Calculations on PbMg2O4 (P4122) with r²SCAN yield a volume of 12.2 Å³ per atom.
With r²SCAN, we obtain for Ba4Ge3O10 (C2/c, #15) a volume of 16.9 Å³ per atom.
With r²SCAN+rVV10, we obtain for BaLa2Sn2Se (Pmmn, #59) a volume of 33.2 Å³ per atom.
Calculations on Hf2AsTe (P63/mmc) with r²SCAN yield a volume of 22.0 Å³ per atom.
With r²SCAN+rVV10, we obtain for Cd7S6Cl2 (P-4m2, #115) a volume of 25.5 Å³ per atom.
With r²SCAN+U, we obtain for La16Ni7VO24F16 (P1, #1) a volume of 13.5 Å³ per atom.
With r²SCAN, we obtain for Ta3Ru2Hg2 (I4/mmm, #139) a volume of 17.5 Å³ per atom.
Calculations on GdHg15Be4AsSe19 (P1, #1) with r²SCAN+rVV10 yield a volume of 25.7 Å³ per atom.
Calculations on Ta35AgTe5Se5 (P4, #75) with r²SCAN+rVV10 yield a volume of 19.6 Å³ per atom.
Calculations on Sr3Y8CuF32 (P1, #1) with r²SCAN0 yield a volume of 13.0 Å³ per atom.
Calculations on Hg4Ti6Ta4O25 (P-1, #2) with r²SCAN+U yield a volume of 12.7 Å³ per atom.
With r²SCAN, we obtain for Cu5In2Al3O10 (C2/m, #12) a volume of 11.3 Å³ per atom.
With r²SCAN+rVV10, we obtain for Rb2NaGdH6 (Fm-3m, #225) a volume of 18.4 Å³ per atom.
Calculations on Pb3SnTe4 (Pmm2, #25) with r²SCAN+rVV10 yield a volume of 33.7 Å³ per atom.
With r²SCAN, we obtain for VReCo2B2 (Pmn21, #31) a volume of 9.5 Å³ per atom.
Calculations on Hf5Os6Ga2 (I4/mmm) with r²SCAN yield a volume of 16.4 Å³ per atom.
Calculations on CsTlSn2O3 (P213) with r²SCAN yield a volume of 26.1 Å³ per atom.
With r²SCAN+rVV10, we obtain for Sn2AsTe (R-3m, #166) a volume of 28.4 Å³ per atom.
With HSE, we obtain for Pb2Y2O7 (Fd-3m, #227) a volume of 13.6 Å³ per atom.
Calculations on Ba3PoS2 (P63/mmc, #194) with r²SCAN+rVV10 yield a volume of 36.7 Å³ per atom.
Calculations on CeMgV2O8 (C2/m, #12) with HSE yield a volume of 13.8 Å³ per atom.
Calculations on BaTh2N3 (P-3m1, #164) (treated as non-magnetic) with r²SCAN yield a volume of 19.1 Å³ per atom.
Calculations on La2Si (P-62m, #189) with r²SCAN yield a volume of 29.4 Å³ per atom.
With r²SCAN, we obtain for Ti8IrPt7Ge8 (F-43m) a volume of 17.5 Å³ per atom.
Calculations on CoTiSbO6 (Cmm2) with r²SCAN+U yield a volume of 10.3 Å³ per atom.
With GGA-PBEsol, we obtain for Zr3N4 (R-3m, #166) a volume of 12.0 Å³ per atom. As measured, Zr3N4 (I-43d) has a volume of 10.94 Å³/atom (diffraction).
With r²SCAN, we obtain for K2ZnHfSeS3 (Cm) a volume of 24.0 Å³ per atom.
Calculations on HfTi2N (Cmmm) with r²SCAN yield a volume of 14.8 Å³ per atom.
Calculations on RuBO3 (R-3c, #167) with r²SCAN yield a volume of 9.2 Å³ per atom.
With r²SCAN, we obtain for MgIn30MoO32 (P4mm) a volume of 18.2 Å³ per atom.
Calculations on Li2Mg27Zn8Hf2O40 (P1, #1) with r²SCAN yield a volume of 9.6 Å³ per atom.
Calculations on AgTaO3 (Pnma) with GGA-PBEsol yield a volume of 11.9 Å³ per atom. In experiments on AgTaO3 (R3c), the volume is 12.10 Å³/atom (diffraction).